DFT results

According to DFT (r2SCAN), bromopyromorphite (Pb5(PO4)3Br) has a r2SCAN Eg w/o SOC of 3.71 eV.
At the DFT (r2SCAN) level, C12H20Cl2N2OPt (P-1) shows a r2SCAN Eg w/o SOC of 3.14 eV.
At the DFT (r2SCAN) level, Ra3In2O5Br2 (I4/mmm) shows a r2SCAN Eg w/o SOC of 1.69 eV.
At the DFT (r2SCAN) level, Cl2 Na5 Nb1 S4 (Amm2) shows a r2SCAN Eg w/o SOC of 2.57 eV.
At the DFT (r2SCAN) level, C3H8ON2 (Fdd2) shows a r2SCAN Eg w/o SOC of 4.91 eV.
According to DFT (r2SCAN), Ag3 Sc2 Se6 Y1 (C2/m) has a r2SCAN Eg w/o SOC of 1.46 eV.
At the DFT (r2SCAN) level, Cl1 H2 Li1 (Amm2) shows a r2SCAN Eg w/o SOC of 6.97 eV.
At the DFT (r2SCAN) level, CsIn3Br8 (P-3m1) shows a r2SCAN Eg w/o SOC of 2.26 eV.
At the DFT (r2SCAN) level, Ag1 Pa1 S4 Sr1 (Imma) shows a r2SCAN Eg w/o SOC of 0.99 eV.
At the DFT (r2SCAN) level, yttrium heptatantalate (P-6c2) shows a r2SCAN Eg w/o SOC of 3.80 eV.
At the DFT (r2SCAN) level, barium tellurite (Pnma) shows a r2SCAN Eg w/o SOC of 3.93 eV. In the lab, BaTeO3 (P21/m) shows a band gap of 3.7 eV (powder, diffuse reflectance).
According to DFT (r2SCAN), auric iodide (P-1) has a r2SCAN Eg w/o SOC of 0.36 eV.